V2Sn in I4/mmm, +4.5% biaxial strain in the (001) plane, other dimensions held; DFT (r2SCAN); mean distance to the nearest neighbour 2.725 Å; shortest distance from Sn to its first shell of neighbours 2.811 Å; longest distance from Sn to its first shell of neighbours 2.907 Å
MgGeN2 in R-3m, +1% uniaxial strain along [1-100]; TM; computed smallest direct gap 3.017 eV; vs expt.: MgGeN2 (Pna21): band gap 4.28 eV (film, optical transmittance)
C24H20O4 in P21/c; TASK; computed band gap 0.60 eV
Ag3Al5 in Pmmm; hybrid DFT (HSE06); density of states within about 0.2 eV of the Fermi level 0.301 states/eV per atom
Pt2CuAl in Pmmm; DFT (LDA); volume 13.4 Å³/atom
HfSTe in F-43m; DFT (PBEsol); longitudinal speed of sound in a polycrystal 3.044 km/s; transverse speed of sound in a polycrystal 1.662 km/s; elastic Debye temperature 184.5 K
CrAl in Fd-3m, +3% biaxial strain in the (110) plane; DFT (PBEsol); density 4.988 g/cm³; mean distance to the nearest neighbour 2.511 Å; shortest distance from Al to its first shell of neighbours 2.551 Å; longest distance from Al to its first shell of neighbours 2.602 Å; strain normal to the (110) plane -2.148 %
CoIn in Pm-3m; hybrid DFT (HSE06) (remark: doubtful); shear modulus (Hill average) 4.92 GPa; Young's modulus (Hill average) 14.30 GPa; elastic constant C11 57.90 GPa; elastic constant C12 47.08 GPa; elastic constant C44 4.62 GPa; Poisson's ratio (Hill average) 0.453